| Crystal | Symmetry | System | Functional | Remark | Result | measured |
|---|---|---|---|---|---|---|
| rhombohedral Mg₂SeI₂ | No. 166 | - | LDA | - | effective mass of electrons 0.42 mₑ | - |
| cubic GaCoRuSi | No. 216 | neutral Ru_Co, supercell size: 32 atoms, reference: pure elements | HSE06 | doubtful: it includes the strain energy of another functional's geometry | E_form -1.76 eV | - |
| Sc2TiN3 | I4/mmm | P substituting for N (next to 5 Sc and 1 Ti), 1 in 15 | PBEsol+DMFT | - | highest long-lived on-site d-electron moment in the paramagnetic (PM) phase 0.088 μB; highest instantaneous on-site magnetic moment of the d electrons 1.428 μB | - |
| Li2MnTeO6 | C2 | (100) surface, 7.1 Å film | HSE06 | - | surface energy σ 1.22 J m-2 | - |
| cubic Zn₂AgPd | No. 225 | Pt_Pd, substitution level 1/8 | PET-MAD-S 1.6 (machine-learned potential) | - | energy of substitution -0.17 eV | - |
| T′-lanthanum cuprate | No. 139 | Re_Cu, substitution level 1/5 | r2SCAN | - | lattice parameter a 4.052 Å; lattice constant c 12.59 Å; average distance from the dopant site to its 4 nearest neighbors 1.875 Å; atomic volume change ΔΩ/Ω0 2.817 % | - |
| rhombohedral IrSr₃LiO₆ | No. 167 | Pd_Ir, substitution level 1/4 | r2SCAN | doubtful | energy of substitution 0.93 eV | - |
| monoclinic WTa₇C₄ | No. 6 | vanadium at the Ta position (site 5 of 7), substitution level 1/14 | r2SCAN | - | DOS within ~0.4 eV of EF 0.327 states/eV per atom | - |
| AgGe2As3 | Cc | - | SCAN+rVV10 | - | computed ε(lowest unoccupied) − ε(highest occupied) 0.034 eV | - |
| V3Mo3Si2 | R32 | - | HSE06 | - | DOS within ~0.4 eV of EF 0.320 states/eV per atom | - |
| monoclinic Al₂HgSe₂ | No. 12 | - | PBE0+SOC | doubtful: the step to a band edge, which was taken from another method's bands, may not hold here | computed VBM–CBM gap 2.63 eV | - |
| rhombohedral barium hexafluorotitanate | No. 166 | (112̄0) surface, 11.1 Å thick | vdW-DF3-opt2 | - | E_vac − E_VBM 9.21 eV | - |
| Pb2O3 | Pnma | - | HSE06 | - | average volume per atom 14.8 A^3/atom | Pb2O3 (P21/c): volume 15.28 Å³/atom (diffraction) |
| tetragonal hafnium diantimonide | No. 140 | Zr_Hf, substitution level 1/8 | r2SCAN | - | DOS within ~0.4 eV of EF 0.279 states/eV per atom | - |
| monoclinic InRbSeS | No. 10 | - | HSE06 | - | average bond length from S to its 3 closest atoms 2.706 Å; average bond length from Se to its 3 closest atoms 2.755 Å | - |
| SrSbAsO6 | P312 | - | r²SCAN+rVV10 | - | computed lowest direct band-gap energy E_dir 4.112 eV | - |
| RhInBi | F-43m | - | HSE06 | - | computed VBM–CBM gap 0.00 eV | - |
| trigonal Ga₂Zn₂CaBa | No. 164 | - | BEEF-vdW | - | DOS within ~0.4 eV of EF 0.531 states/eV per atom | - |
| YFBr2 | Immm | sheet, 2 layers | MACE-MPA-0+D3(BJ) (machine-learned potential) | - | energy of cleavage 0.21 J m-2 | - |
| monoclinic calcium pyroniobate | No. 12 | Bi_Ca, substitution level 1/6 | r2SCAN | - | lattice parameter a 6.745 Å; length of lattice vector b 9.726 Å; lattice constant c 5.507 Å; average distance from the dopant site to its 6 nearest neighbors 2.373 Å; atomic volume change ΔΩ/Ω0 0.828 % | - |
| tetragonal Co₂LuGe₂ | No. 139 | In_Ge, substitution level 1/10 | HSE06 | - | energy of substitution 1.90 eV | - |
| SbTeCl | P3m1 | neutral Te interstitial, 27-atom cell | r²SCAN+D3(BJ) | - | computed widest DOS gap near the Fermi level EF 0.398 eV; computed ε(lowest unoccupied) − ε(highest occupied) 0.398 eV | - |
| cubic BiScBa₂O₆ | No. 225 | - | PBEsol | - | computed widest DOS gap near the Fermi level EF 1.917 eV; computed ε(lowest unoccupied) − ε(highest occupied) 1.917 eV | - |
| ilmenite-type zinc metasilicate | - | Cd_Si, substitution level 1/14 | r2SCAN | - | lattice parameter a 4.800 Å; lattice constant c 13.78 Å; average distance from the dopant site to its 6 nearest neighbors 2.114 Å; atomic volume change ΔΩ/Ω0 2.260 % | - |
| tetragonal InNi₂Np₂ | No. 127 | - | LDA+SOC | not the ground state | computed VBM–CBM gap 0.00 eV | - |
| vacancy-ordered double perovskite rubidium hexabromotitanate(IV) | - | - | DD-r²SCANH | - | computed VBM–CBM gap 3.78 eV | - |
| orthorhombic Ni₃PdPtFe₅ | No. 38 | - | BLYP | doubtful: it includes the strain energy of another functional's geometry | formation enthalpy -0.05 eV atom⁻¹ | - |
| hexagonal NiZrGe | No. 186 | - | PET-OMat-S (machine-learned potential) | - | average volume per atom 16.1 A^3/atom | - |
| orthorhombic Y₃LaTe₄ | No. 65 | - | PBEsol | - | DOS within ~0.4 eV of EF 0.611 states/eV per atom | - |
| orthorhombic Ge₈SiC | No. 44 | Al_Si, substitution level 1/5 | HISS | - | DOS within ~0.4 eV of EF 0.079 states/eV per atom | - |
| ScFe2CP | Cmcm | - | r2SCAN | - | formation enthalpy -0.60 eV atom⁻¹ | - |
| triclinic MoOBr₄ | No. 1 | - | M06-HF | - | computed VBM–CBM gap 6.37 eV | - |